First-principles data

[r²SCAN] monoclinic WVO5 (C2/c, No. 15): volume = 14.2 Å³ per atom
[PBEsol] hexagonal V2CSb (P6_3/mmc, No. 194): volume = 13.2 Å³ per atom
[HSE06+D3] monoclinic CaSr2Br6 (C2/m, No. 12), uniaxial strain ε = -0.75% along [001]: volume = 34.5 Å³ per atom
[rev-vdW-DF2] rhombohedral SmSI (R-3m, No. 166): volume = 32.4 Å³ per atom [experiment: volume = 32.42 Å³/atom (diffraction)]
[PET-OMat-S (machine-learned potential)] tetragonal Pt5W (P4/mmm, No. 123): volume = 15.6 Å³ per atom
[PBEsol] rhombohedral Zr2LaNaO6 (R3, No. 146): volume = 13.5 Å³ per atom
[r²SCAN] orthorhombic CSi4 (Imm2, No. 44): volume = 15.6 Å³ per atom
[MACE-MPA-0 (machine-learned potential)] hexagonal SnZr2 (P6_3/mmc, No. 194): volume = 22.2 Å³ per atom
[PET-OMat-S+D3(BJ) (machine-learned potential)] Ga3In4As4Sb3 (R3m), at 6 GPa: volume = 26.1 Å³ per atom
[MS1] trigonal CdInCsCl6 (P312, No. 149): volume = 34.8 Å³ per atom
[HSE06+D3] C2HgN2Se2 (P21/c): volume = 22.6 Å³ per atom
[LDA] SeTe (C2/m), +2% biaxial strain in the (001) plane (remark: doubtful: it relaxed to a cell whose proportions differ from the given one's by over 8%): volume = 28.9 Å³ per atom